Simulation summary

Task: estimate the PBE+D3 result for the (11-20) surface of Mg2ZnO3 (space group P-3m1) (7.5 Å film).
Answer: calculated direct band gap 1.137 eV

Task: estimate the MACE-MPA-0 (machine-learned potential) result for an Al<sub>Zn</sub> center (site 1 of 2) in trigonal ZnMgO<sub>2</sub> (space group P3m1) (site fraction 1/8).
Answer: substitution energy E<sub>sub</sub> -2.69 eV

Task: estimate the r2SCAN meta-GGA result for a (110)-oriented surface of orthorhombic tridymite (SiO<sub>2</sub>) (space group C222<sub>1</sub>) (4.3 Å thin film).
Answer: calculated direct band gap 6.266 eV
Experiment gives bulk SiO2 (P42/mnm) an optical gap of 8.75 eV (single crystal, 290 K, optical absorption threshold).

Q: What does WC give for a V<sub>Ga</sub>[0] center in rhombohedral GaAl<sub>3</sub>As<sub>3</sub>Bi (space group R3m) (32-site supercell) (remark: doubtful: the moment doesn't fit the electron count, so bands are partly filled on this k-mesh)?
A: The calculated energy separation between the highest filled and lowest empty states is 0.000 eV.